First-principles data

formula & symmetry & case & method & remark & result & measured \\
\hline
FeNi$_2$B$_3$ & C2/m & +2.25% [100]/[010] shear strain & PBE & - & average nearest-neighbor distance 1.955 Å; shortest bond length from Fe to its first coordination sphere 2.111 Å; largest Fe–ligand distance in the first coordination shell 2.158 Å & - \\
ordered InAs$_{0.75}$P$_{0.25}$ & P$\bar{4}$3m & - & LDA & - & Hill-averaged shear modulus G$_H$ 28.85 GPa; Hill Young's modulus E$_H$ 74.96 GPa; C11 87.26 GPa; C12 49.57 GPa; C44 38.39 GPa; Voigt-Reuss-Hill Poisson ratio ν$_{VRH}$ 0.299 & - \\
Al & Fm-3m & started as R-3m & PET-MAD-S 1.6 (machine-learned potential) & - & atomic volume 15.9 Å³/atom & volume = 16.41 Å³/atom (diffraction) \\
PbSiGe$_2$ & P3m1 & (0001) plane strained biaxially by +1.6% & PET-OMAD-S (machine-learned potential) & - & energy relative to the unstrained structure 4.154 meV/atom; ⟨σ$_∥$⟩ (tension positive) 1.547 GPa & - \\
tetragonal CuZr$_2$ & - & - & MACE-MPA-0 (machine-learned potential) & - & atomic volume 19.6 Å³/atom & volume = 19.33 Å³/atom (diffraction) \\
Fe$_2$Co$_2$PtNi$_7$ & Pmm2 & (001) plane strained biaxially by +4.5% & EAM (force field) & - & atomic volume 11.3 Å³/atom & - \\
cadmium selenite & Pnma & +1.12% [010]/[100] shear strain & HSE06@PBE & - & calculated band gap 4.59 eV & - \\
ordered In$_{0.25}$Al$_{0.75}$As & Pm & - & PBE & - & D$_{calc}$ 4.132 g/cm^3; average nearest-neighbor distance 2.498 Å; lattice constant a 6.772 Å; length of lattice vector b 4.120 Å; unit cell dimension c 7.136 Å; β (conventional cell) 90.04 ° & - \\
MgSnN2 & P3m1 & - & PET-MAD-S 1.6 (machine-learned potential) & without LO-TO splitting & maximum zone-center phonon frequency (no LO-TO splitting) 685 cm^-1 & - \\
In4Se3S & P-6m2 & - & PBE+D3(BJ) & - & calculated band gap 0.33 eV & - \\
monoclinic Nb$_6$C$_5$ & - & - & PET-OMat-S (machine-learned potential) & - & atomic volume 12.4 Å³/atom & volume = 12.00 Å³/atom (diffraction) \\
ordered Hf$_{0.5}$Zr$_{0.5}$O$_2$ & P$\bar{4}$m2 & at p = 2 GPa & PBE & - & m$_e$* 0.87 mₑ & - \\
bismuth-IV & Cmce & (001) plane strained biaxially by -0.5% & PBE & - & atomic volume 32.4 Å³/atom & unstrained Bi (R-3m): volume = 35.38 Å³/atom (diffraction) \\
TiMoCN & P3m1 & uniaxial strain ε = +0.5% along [0001] & SCAN & - & density of states N(E) averaged over approximately E$_F$ ± 0.2 eV 0.876 states/eV per atom; Fermi velocity averaged over the Fermi surface 2.675 10⁵ m/s & - \\
In5PAs4 & I-4 & - & GFN1-xTB (tight binding) & - & incompressibility 55 GPa & - \\
WMo2Si6 & C222 & -2.4% uniaxial strain along [001] & PBE & - & energy relative to the unstrained structure 9.254 meV/atom; uniaxial stress (tension positive) -9.266 GPa & - \\
Mo3ReS8 & Pmm2 & +1% uniaxial strain along [100] & PBE+D3(BJ) & - & lattice constant a 3.164 Å; length of lattice vector b 12.01 Å; unit cell dimension c 5.438 Å; D$_{calc}$ 5.872 g/cm^3; average nearest-neighbor distance 2.391 Å; shortest bond length from Mo to its first coordination sphere 2.398 Å & - \\
PbSi$_5$N$_8$ & I$\bar{4}$ & lattice parameters set to GeSi$_5$N$_8$ values & GFN1-xTB (tight binding) & - & calculated direct band gap 3.405 eV & - \\
NbMoS$_4$ & - & 2D sheet & PBE & - & lattice constant a 3.277 Å; length of lattice vector b 5.680 Å; average nearest-neighbor distance 2.431 Å; height difference Δz between the highest and lowest atoms 3.126 Å; shortest bond length from Nb to its first coordination sphere 2.456 Å; largest Nb–ligand distance in the first coordination shell 2.478 Å & - \\
MnPdGe & P$\bar{6}$2m & ferromagnetic order & revPBE & doubtful: it includes the strain energy of another functional's geometry & ΔH$_f$ -0.30 eV/atom & - \\
TiW$_2$ & Cmmm & - & revPBE & - & density of states N(E) averaged over approximately E$_F$ ± 0.2 eV 0.988 states/eV per atom & - \\
InAl$_2$As$_3$ & P3m1 & - & LDA & - & ΔH$_f$ 0.08 eV/atom & - \\
tin(II) selenide & Fm$\bar{3}$m & lattice parameters set to GeSe values & PBEsol & - & average nearest-neighbor distance 2.779 Å; average Sn-site bond length (6 nearest neighbors) 2.779 Å & - \\
Rb$_4$HCl$_3$ & P4/mmm & - & PBEsol & - & Debye temperature Θ$_D$ from the average sound velocity 179.2 K & - \\
TaVO$_5$ & P2/m & - & GLLB-SC & doubtful & m$_e$* 1.94 mₑ & - \\
Cs$_2$PbBrI$_5$ & I4mm & - & r2SCAN & doubtful & density of states N(E) averaged over approximately E$_F$ ± 0.2 eV 0.210 states/eV per atom & - \\
NbMoSe2S2 & P3m1 & P3m1 order with 10% unlike pairs & PET-OMAD-S (machine-learned potential) & doubtful: it includes the strain energy of another functional's geometry & configurational energy relative to the ordered P3m1 structure containing 40% unlike pairs 3.365 meV/atom & - \\
YScCl$_6$ & R3 & - & PBE+D3(BJ) & - & ΔH$_f$ -2.36 eV/atom & - \\
KAgV$_2$O$_6$ & C2/c & - & PBE+U & - & lattice constant a 10.93 Å; length of lattice vector b 10.30 Å; unit cell dimension c 5.948 Å; β (conventional cell) 105.5 ° & - \\
barium hydride iodide & P4/nmm & +1.12% [100]/[001] shear strain & PBE & - & direction-averaged hole mass m$_h$ (harmonic mean) 0.703 mₑ; energy relative to the unstrained structure 0.196 meV/atom; shear stress τ 0.186 GPa & - \\
t-zirconium oxide & - & - & PBE & - & atomic volume 11.5 Å³/atom & volume = 11.16 Å³/atom (diffraction) \\
Ta$_4$NiAs & P4/mcc & - & PBE & - & lattice constant a 6.242 Å; unit cell dimension c 5.050 Å & - \\